Computed values

trigonal NbRuN in P3m1; MACE-MPA-0 (machine-learned potential) (remark: doubtful: it relaxed to a cell whose proportions differ from the given one's by over 8%); polycrystalline shear modulus in the Voigt-Reuss-Hill approximation: 38.72 GPa; E$_{Hill}$: 109.5 GPa; elastic constant C$_{11}$: 234.2 GPa; elastic constant C$_{12}$: 189.9 GPa; elastic constant C$_{13}$: 183.9 GPa; elastic constant C$_{33}$: 355.2 GPa
L12 Pd$_{3}$La in Pm-3m; PET-OMat-S (machine-learned potential); polycrystalline shear modulus in the Voigt-Reuss-Hill approximation: 45.08 GPa; E$_{Hill}$: 118.6 GPa; elastic constant C$_{11}$: 161.5 GPa; elastic constant C$_{12}$: 79.86 GPa; elastic constant C$_{44}$: 48.17 GPa; isotropic Poisson ratio (VRH): 0.315
orthorhombic Mg$_{3}$SeTe$_{2}$ in Imm2; SevenNet-0 (machine-learned potential); polycrystalline shear modulus in the Voigt-Reuss-Hill approximation: 13.05 GPa; E$_{Hill}$: 35.10 GPa
rhombohedral CsCdCl$_{3}$ (cesium cadmium chloride) in R3m, lattice fixed to that of CsGeCl$_{3}$; PET-OMat-S (machine-learned potential); polycrystalline shear modulus in the Voigt-Reuss-Hill approximation: 9.07 GPa; E$_{Hill}$: 22.64 GPa; elastic constant C$_{11}$: 28.31 GPa; elastic constant C$_{12}$: 8.83 GPa; elastic constant C$_{13}$: 8.49 GPa; elastic constant C$_{33}$: 26.47 GPa
WMnB8 in P2/m; SevenNet-l3i5 (machine-learned potential); polycrystalline shear modulus in the Voigt-Reuss-Hill approximation: 128.0 GPa; E$_{Hill}$: 326.9 GPa
Ge5Si in P2/m; SevenNet-l3i5 (machine-learned potential); polycrystalline shear modulus in the Voigt-Reuss-Hill approximation: 31.77 GPa; E$_{Hill}$: 82.65 GPa; isotropic Poisson ratio (VRH): 0.301; empirical-model Hv: 4.797 GPa; longitudinal sound velocity v$_{l}$ (polycrystalline): 4.878 km/s; shear sound speed (polycrystalline): 2.603 km/s
monoclinic AlScCu$_{2}$O$_{4}$ in C2/m; MACE-MPA-0 (machine-learned potential); polycrystalline shear modulus in the Voigt-Reuss-Hill approximation: 59.13 GPa; E$_{Hill}$: 156.7 GPa; isotropic Poisson ratio (VRH): 0.325; longitudinal sound velocity v$_{l}$ (polycrystalline): 6.987 km/s; shear sound speed (polycrystalline): 3.557 km/s; θ$_{D}$ from elastic constants: 523.0 K
cubic NiO$_{2}$ (nickel dioxide) in Fd-3m; PBE+D3(BJ); polycrystalline shear modulus in the Voigt-Reuss-Hill approximation: 59.61 GPa; E$_{Hill}$: 150.2 GPa; energy relative to the R-3m phase: -3.54 meV per atom
trigonal Hf$_{4}$S$_{7}$Se in P3m1; SevenNet-l3i5+D3(BJ) (machine-learned potential); polycrystalline shear modulus in the Voigt-Reuss-Hill approximation: 24.89 GPa; E$_{Hill}$: 62.24 GPa; elastic constant C$_{11}$: 125.1 GPa; elastic constant C$_{12}$: 35.19 GPa; elastic constant C$_{13}$: 13.87 GPa; elastic constant C$_{33}$: 47.10 GPa
Ba2AlTaO6 in P4/mmm; SevenNet-0+D3(BJ) (machine-learned potential); polycrystalline shear modulus in the Voigt-Reuss-Hill approximation: 101.3 GPa; E$_{Hill}$: 249.6 GPa; elastic constant C$_{11}$: 298.1 GPa; elastic constant C$_{12}$: 100.0 GPa; elastic constant C$_{13}$: 97.60 GPa; elastic constant C$_{33}$: 222.9 GPa
Hf2GeSi3 in C2; SevenNet-0 (machine-learned potential); polycrystalline shear modulus in the Voigt-Reuss-Hill approximation: 50.04 GPa; E$_{Hill}$: 133.2 GPa
fcc zirconium; EAM (force field); polycrystalline shear modulus in the Voigt-Reuss-Hill approximation: 27.69 GPa; E$_{Hill}$: 75.39 GPa; elastic constant C$_{11}$: 107.7 GPa; elastic constant C$_{12}$: 81.94 GPa; elastic constant C$_{44}$: 45.98 GPa; isotropic Poisson ratio (VRH): 0.361; vs measured: Zr (P63/mmc): Young's modulus = 96.5 GPa (297 K, crystal bar); Zr (α (hcp), P63/mmc): shear modulus = 36 GPa, Poisson's ratio = 0.35 (298 K)
B2 NiAl in Pm-3m; MEAM (force field); polycrystalline shear modulus in the Voigt-Reuss-Hill approximation: 72.37 GPa; E$_{Hill}$: 188.5 GPa; elastic constant C$_{11}$: 202.0 GPa; elastic constant C$_{12}$: 137.2 GPa; elastic constant C$_{44}$: 122.8 GPa; isotropic Poisson ratio (VRH): 0.302; vs measured: shear modulus = 71.5 GPa (polycrystal, 295 K), Young's modulus = 206 GPa (B2), C11 = 199 GPa, C12 = 135.4 GPa (single crystal), C44 = 113 GPa (β2 (CsCl type), single crystal, 298 K), Poisson's ratio = 0.31 (single crystal, aggregate average of measured single-crystal constants)
diamond (carbon); GGA-PBE; polycrystalline shear modulus in the Voigt-Reuss-Hill approximation: 517.0 GPa; E$_{Hill}$: 1110 GPa; elastic constant C$_{11}$: 1050 GPa; elastic constant C$_{12}$: 126.2 GPa; elastic constant C$_{44}$: 557.2 GPa; vs measured: shear modulus = 534 GPa (diamond, natural diamond), Young's modulus = 1000 GPa (diamond, type IIa), C11 = 1100 GPa (diamond), C12 = 125 GPa (diamond, single crystal, 298 K, adiabatic), C44 = 566 GPa (diamond, single crystal, 298 K)
rhombohedral ZnHgSeTe in R3m; Stillinger-Weber (force field); polycrystalline shear modulus in the Voigt-Reuss-Hill approximation: 19.12 GPa; E$_{Hill}$: 51.44 GPa; elastic constant C$_{11}$: 77.15 GPa; elastic constant C$_{12}$: 41.48 GPa; elastic constant C$_{13}$: 42.46 GPa; elastic constant C$_{33}$: 94.35 GPa
tetragonal Al$_{4}$IrPd in P4/mmm; PET-OMat-S (machine-learned potential); polycrystalline shear modulus in the Voigt-Reuss-Hill approximation: 56.43 GPa; E$_{Hill}$: 146.3 GPa; elastic constant C$_{11}$: 229.3 GPa; elastic constant C$_{12}$: 31.28 GPa; elastic constant C$_{13}$: 74.02 GPa; elastic constant C$_{33}$: 274.2 GPa